crystal & space group & case & theory & volume [Å³ per atom] & experimental value \\
\hline
MgTe & P4$_{2}$/mnm & uniaxial strain ε = -1% along [100] & PET-OMat-S (machine-learned potential) & 36.0 & unstrained MgTe (P63mc): volume 32.42 Å³/atom (diffraction) \\
ordered GaP$_{0.5}$As$_{0.5}$ & P$\bar{3}$m1 & - & PET-OMat-S (machine-learned potential) & 18.5 & - \\